Computed values

Crystal & Symmetry & Case & Functional & Remark & Result & expt. \\
\hline
ordered Ga0.5Al0.5Sb & C222, no. 21 & substitutional arsenic impurity at the antimony site (As_Sb), 1-in-16 replacement & r²SCAN & - & lattice constant b 7.642 Å; lattice constant c 7.671 Å & - \\
Fe5Sn(10-10) & P-3m1, no. 164 & 14.2 Å thick & SOGGA & - & work function 4.07 eV & - \\
Zr4N(110) & Cmce, no. 64 & 11.1 Å thick & r²SCAN & - & density of states within about 0.2 eV of the Fermi level 0.881 states/eV per atom & - \\
Sr4GeTeI2 & P2/m, no. 10 & neutral tellurium-on-strontium antisite (Te_Sr) (next to 2 Ge, 3 I and 1 Te), relative to the pure elements, supercell of 32 atoms & r²SCAN+D3(BJ) & - & formation energy 0.69 eV & - \\
In3GaPSb3(010) & Cm, no. 8 & 4.4 Å thick & HSE & - & computed band gap 1.82 eV & - \\
LaPt & Cmcm & neutral Pt vacancy, 24-atom cell & GGA-PBEsol & - & density of states within about 0.4 eV of the Fermi level 0.728 states/eV per atom & - \\
LaYRuPd(110) & F-43m, no. 216 & 9.9 Å thick & r²SCAN & - & surface energy 1.04 J/m2 & - \\
In4Ga12AsSe15 & P1, no. 1 & - & LDA & - & computed gap between filled and empty levels 0.000 eV & - \\
Mg3AgIn12 & P4/mmm, no. 123 & - & GGA-PBEsol & - & density of states within about 0.4 eV of the Fermi level 0.389 states/eV per atom & - \\
Ge6SnSe8 & - & neutral germanium-site vacancy (V_Ge) in a sheet, relative to the pure elements, supercell of 30 atoms & GGA-PBEsol & - & formation energy 0.90 eV & - \\
Pt2Te(10-11) & P6_3/mmc, no. 194 & 12.6 Å thick & r²SCAN & - & computed band gap 0.00 eV & - \\
Pd2Ge3 & Pnma, no. 62 & substitutional cobalt impurity at the palladium site (Co_Pd) (6-fold site), 12.5% Co-doped & GGA-PBEsol & - & density of states within about 0.4 eV of the Fermi level 0.310 states/eV per atom & - \\
BaZrIr & P4/nmm, no. 129 & - & GGA-PBEsol & - & formation energy -0.46 eV/atom & - \\
K3Ag3As2 & R-3m, no. 166 & - & r²SCAN & doubtful: two programs disagree under PBEsol & volume 27.6 Å³/atom & volume 27.64 Å³/atom (diffraction) \\
Co4PtNi2 & R3m & (11-20) surface, 6.4 Å film & GGA-PBEsol & doubtful: the cell isn't fully relaxed & density of states within about 0.2 eV of the Fermi level 1.195 states/eV per atom; spin polarisation near the Fermi level -73.76 %; largest spin moment on one atom 1.980 μB & - \\
CoPt2 & P-62m, no. 189 & - & OFR2 & - & density of states within about 0.4 eV of the Fermi level 1.088 states/eV per atom; spin polarisation near the Fermi level -53.62 %; largest spin moment on one atom 2.100 μB & - \\
Nb2Co3Zn2(11-20) & R-3m, no. 166 & 10.5 Å thick & r²SCAN & - & work function 4.34 eV & - \\
Ti2CrCo(110) & P4/mmm, no. 123 & 10.4 Å thick & GGA-PBEsol & - & net magnetic moment 0.36 μB/atom & - \\
antifluorite K2ReBr6 & Fm-3m, no. 225 & - & PET-OMat-S (machine-learned potential) & not the ground state & volume 33.6 Å³/atom & volume 31.65 Å³/atom (diffraction) \\
La2PtPd2(001) & Immm, no. 71 & 8.0 Å thick & HSE12s+SOC & - & computed band gap 0.00 eV & - \\
Hf3IrAu2Al3(10-10) & P-62m, no. 189 & 11.6 Å thick & GGA-PBEsol & - & surface energy 2.06 J/m2 & - \\
La3ScNi8 & Cm & neutral Ni vacancy (site 1 of 4), 36-atom cell & N12 & - & density of states within about 0.4 eV of the Fermi level 0.723 states/eV per atom & - \\
Ta3CN2 & P-6m2 & - & HSE & - & density of states within about 0.4 eV of the Fermi level 0.290 states/eV per atom & - \\
KLaO2 & P6_3/mmc, no. 194 & substitutional gold impurity at the potassium site (Au_K), 1-in-8 replacement & DD-r²SCANH & - & computed widest gap near the Fermi level 6.115 eV; computed gap between filled and empty levels 6.115 eV & - \\
Nb4W2SiGe3 & Amm2, no. 38 & - & r²SCAN & - & computed band gap 0.00 eV & - \\
ScRhPtZn(110) & F-43m, no. 216 & 8.8 Å thick & r²SCAN & - & surface energy 1.60 J/m2 & - \\
Pb2Bi2S3Po2 & P-3m1, no. 164 & - & HSE & - & computed widest gap near the Fermi level 0.619 eV; computed gap between filled and empty levels 0.619 eV & - \\
MnPd5 & C2/m, no. 12 & - & r²SCAN+rVV10 & not the ground state & volume 14.7 Å³/atom & - \\
MgCd2ZnSe4 & P3m1, no. 156 & - & r²SCAN & - & hole mass (harmonic mean over directions) 0.382 m_e & - \\
KNaCdSnS4(100) & I-4, no. 82 & 17.4 Å thick & sX-LDA & - & electron affinity 4.19 eV & - \\
γ′-Ni3Al & Pm-3m & Rh substituting for Al, 1 in 8 & r²SCAN+rVV10 & - & substitution energy 2.14 eV & - \\
InMnF3(100) & Ama2, no. 40 & 4.1 Å thick & GGA-PBEsol & not the ground state & ionization energy 5.27 eV & - \\